Calculated properties

* demicheleite-(I) (BiSI) (Pnma): B3LYP (remark: it relaxed far from the starting structure) theoretical lowest direct bandgap 3.11 eV [measured: smallest direct gap 1.63 eV (room-temperature photoluminescence peak)]
* rock-salt SrO: HSEsol theoretical lowest direct bandgap 4.75 eV [measured: smallest direct gap 5.79 eV (NaCl type, single crystal, 2 K, direct gap at X point)]